Calculated properties

compound & symmetry & experiment & functional & remark & highest zone-center phonon frequency [cm⁻¹] \\
\hline
α-sodium cobalt phosphate & - & - & r2SCAN+U & has imaginary modes; without LO-TO splitting & 1109 \\
barium zincate & #63 & - & r2SCAN meta-GGA & without LO-TO splitting & 644 \\
FeV2O6 & #12 & - & r2SCAN+U & without LO-TO splitting & 926 \\
Rb2NaTmCl6 & #225 & - & r2SCAN+rVV10 & has imaginary modes; without LO-TO splitting & 312 \\
AsS5F & #1 & - & r2SCAN+rVV10 & has imaginary modes; without LO-TO splitting & 555 \\
barium thioaluminate & #66 & - & r2SCAN+rVV10 & without LO-TO splitting & 522 \\
MnScGaS4 & #62 & - & r2SCAN meta-GGA & without LO-TO splitting & 404 \\
Hf2RuPdSb2 & #122 & - & r2SCAN meta-GGA & without LO-TO splitting & 217 \\
BaB5O7F3 & Cmc21 & - & r2SCAN meta-GGA & without LO-TO splitting & 1454 \\
Sc3AlO6 & #148 & - & r2SCAN meta-GGA & without LO-TO splitting & 709 \\
lithium hexafluoroarsenate & #148 & highest zone-centre phonon = 712 cm⁻¹ (powder, infrared absorption) & r2SCAN meta-GGA & without LO-TO splitting & 685 \\
Ca2MgFeO6 & C2/m & - & r2SCAN+U & has imaginary modes; without LO-TO splitting & 734 \\
bismuthyl nitrate & #39 & - & r2SCAN+rVV10 & without LO-TO splitting & 1627 \\
NaC6O2Br4 & P21/c & - & r2SCAN+rVV10 & without LO-TO splitting & 1583 \\
LuMn2O5 & #55 & - & r2SCAN+U & without LO-TO splitting & 719 \\
KPdZrF7 & #52 & - & r2SCAN meta-GGA & without LO-TO splitting & 587 \\
C6H12N2S2 & #14 & - & r2SCAN+rVV10 & without LO-TO splitting & 3347 \\
Zr3Ni3Sb4 & #220 & - & r2SCAN meta-GGA & without LO-TO splitting & 273 \\
magnesium heptaboride & #74 & - & r2SCAN meta-GGA & without LO-TO splitting & 1035 \\
yttrium oxytelluride & #139 & - & r2SCAN meta-GGA & without LO-TO splitting & 516 \\
PdGeF6 & #163 & - & r2SCAN meta-GGA & without LO-TO splitting & 669 \\
YIn(AsO4)2 & #119 & - & r2SCAN meta-GGA & without LO-TO splitting & 902 \\
CuScSe2 & C2/m & - & r2SCAN meta-GGA & without LO-TO splitting & 268 \\
ZnAlPSe & R3m & - & r2SCAN meta-GGA & without LO-TO splitting & 437 \\